Computed values

Compound & Space group & System & Functional & Remark & Result & observed \\
\hline
ordered SnS$_{0.375}$Se$_{0.375}$Te$_{0.25}$ & No. 6 & - & revTPSS & - & mean electron effective mass 0.20 electron masses & - \\
anatase (titanium dioxide) & - & -1.6% biaxial strain parallel to (100) & PBE & - & volume 11.5 Å³ per atom & unstrained TiO2 (I41/amd): volume 11.37 Å³/atom (298 K, diffraction) \\
Mg$_2$SnZnO$_4$ & No. 107 & - & PBE & - & calculated band gap 1.67 eV & - \\
MnVAlO$_4$ & No. 74 & - & r²SCAN & - & net magnetic moment 0.00 μB per atom & - \\
Mg9TmCo2 & P6/mmm, #191 & - & PBE & 4f levels left out & calculated gap between filled and empty bands at the mesh's k-points, which can be wider than the band gap (0 if under 0.1 eV) 0.00 eV & - \\
HfWO$_5$ & No. 31 & -1.5% [100] uniaxial strain & r²SCAN & doubtful & hole mass (harmonic mean over directions) 1.644 m_e & - \\
ordered Ba$_{0.5}$Sr$_{0.5}$Al$_4$ & No. 65 & -1.6% [100] uniaxial strain & SevenNet-0 (machine-learned potential) & without LO-TO splitting & highest zone-center phonon frequency 297 cm⁻¹ & - \\
RbCaI$_3$ & No. 62 & - & RPBE & - & mean electron effective mass 0.78 electron masses & - \\
ordered Ga$_{0.5}$Al$_{0.5}$ & No. 8 & under +6.75% shear between [001] and [010] & r²SCAN & - & density of states within about 0.2 eV of the Fermi level 0.358 states/eV per atom & - \\
marcasite-type ruthenium diantimonide & No. 58 & - & LAK & - & volume 22.6 Å³ per atom & volume 21.05 Å³/atom (diffraction) \\
Ti$_2$NbVN$_4$ & No. 12 & - & MACE-MPA-0 (machine-learned potential) & - & lowest optical phonon at the zone centre (negative if imaginary) 34.10 cm⁻¹ & - \\
CoI2 & P-3m1 & - & rev-vdW-DF2 & - & density 6.485 g/cm³; mean distance to the nearest neighbour 2.652 Å; lattice constant a 3.848 Å; lattice constant c 6.244 Å; mean distance from the I site to its 3 nearest neighbours 2.652 Å & density 5.68 g/cm³ (288 to 298 K), a = 3.96 Å \\